Simulation summary

According to r2SCAN+D3(BJ), KNaLiVSe4 (space group I-4) has a calculated VBM–CBM gap of 1.18 eV. At the WC level, In₂BiTe (space group R3̄m, #166) shows a calculated VBM–CBM gap of 0.00 eV. At the MGGAC level, roquesite (CuInS₂) (-3% (100) biaxial strain) shows a calculated VBM–CBM gap of 0.68 eV. In experiments on unstrained CuInS2 (chalcopyrite, I-42d), the band gap is 1.53 eV. At the hybrid DFT (HSE06) level, Li₃NbO₄ (space group Imm2, #44) shows a calculated VBM–CBM gap of 4.75 eV. According to hybrid DFT (HSE06), LaBi₂O₄Cl (space group P4/mmm, #123) has a calculated VBM–CBM gap of 2.23 eV. In the lab, LaBi2O4Cl (P21/c) shows a band gap of 2.79 eV (powder, optical absorption edge). According to TASK, LaCuOS (space group P4/nmm, #129) (at p = 5 GPa) has a calculated VBM–CBM gap of 2.38 eV. As measured, LaCuOS (ZrCuSiAs type, P4/nmm) at ambient pressure has a band gap of 3.1 eV. According to SCAN0, Rb₂SeF₄Br₂ (space group I4/mmm, #139) has a calculated VBM–CBM gap of 3.65 eV. According to DFT (r2SCAN), AgCuTl2S4 (space group I-4) has a calculated VBM–CBM gap of 0.00 eV.